Computed values

Q: What does MS-PBEl give for Ag2GaLuSe2Te2 in C2, No. 5?
A: The cell volume per atom is 30.3 Å³/atom.

Task: estimate the r2SCAN result for AuInSn2 in P4/mmm, No. 123.
Answer: cell volume per atom 24.4 Å³/atom

Q: What does SevenNet-l3i5 (machine-learned potential) give for AuO2Rh in P63/mmc, No. 194?
A: The cell volume per atom is 13.3 Å³/atom.

Q: What does PBEsol give for CGe3Si3Ta in Pmm2, No. 25?
A: The cell volume per atom is 18.8 Å³/atom.

Q: What does HSE06 give for Zr2TaRh in P4/mmm?
A: The cell volume per atom is 18.9 Å³/atom.

Task: estimate the MACE-MPA-0 (machine-learned potential) result for In3GaP2Sb2 in C2 (+2% biaxial strain in the (100) plane).
Answer: cell volume per atom 29.6 Å³/atom

Q: What does PBEsol give for IrPt4 in I4/m, No. 87?
A: The cell volume per atom is 14.8 Å³/atom.

Task: estimate the r2SCAN result for BiHf2NaO6 in R3, No. 146 (+1% uniaxial strain along [11-20]).
Answer: cell volume per atom 13.5 Å³/atom

Q: What does LDA give for F8NbTa in Cmmm, No. 65?
A: The cell volume per atom is 12.1 Å³/atom.

Task: estimate the HSE03 result for GaRhV in I4mm, No. 107.
Answer: cell volume per atom 13.5 Å³/atom

Task: estimate the r2SCAN+D3(BJ) result for AlInY4Zn2 in R-3m, No. 166.
Answer: cell volume per atom 23.5 Å³/atom

Q: What does r2SCAN give for BeCdSSe in Pmc21, No. 26?
A: The cell volume per atom is 20.8 Å³/atom.

Q: What does mBEEF give for O9Pb3SnTi2 in P4mm, No. 99?
A: The cell volume per atom is 14.2 Å³/atom.

Task: estimate the r2SCAN+rVV10+SOC result for Cl6MgSrTl2 in R-3, No. 148.
Answer: cell volume per atom 28.0 Å³/atom

Task: estimate the PBEsol result for Hf3SiO8 in I-42m.
Answer: cell volume per atom 10.5 Å³/atom

Q: What does r2SCAN give for CsBrF6 (cesium hexafluorobromate) in R-3m, No. 166?
A: The cell volume per atom is 18.8 Å³/atom.
Experimentally, CsBrF6 (R-3) has a volume of 17.48 Å³/atom (diffraction).

Task: estimate the HSE06 result for RuV5 in Cmmm, No. 65 (+1.5% biaxial strain in the (100) plane).
Answer: cell volume per atom 13.0 Å³/atom

Task: estimate the r2SCAN result for Zr3Sc2Zn in P4/mmm.
Answer: cell volume per atom 22.0 Å³/atom

Task: estimate the PET-MAD-S 1.6 (machine-learned potential) result for CdF6NaRb2 in Fm-3m, No. 225.
Answer: cell volume per atom 16.3 Å³/atom

Q: What does PET-MAD-S 1.6 (machine-learned potential) give for MoP4Ta2Zr in P3m1, No. 156?
A: The cell volume per atom is 16.0 Å³/atom.

Task: estimate the PBEsol result for KPt2Se3 in R-3m.
Answer: cell volume per atom 25.3 Å³/atom

Q: What does SevenNet-l3i5 (machine-learned potential) give for Cd2PbS2Te in I-4m2, No. 119?
A: The cell volume per atom is 32.8 Å³/atom.

Q: What does mBEEF give for Al2La2Sc in Cmmm, No. 65 (remark: doubtful: it relaxed to a cell whose proportions differ from the given one's by over 8%)?
A: The cell volume per atom is 27.6 Å³/atom.

Task: estimate the PBEsol result for Ga2Te5 in I4/m (+2.4% biaxial strain in the (001) plane).
Answer: cell volume per atom 31.2 Å³/atom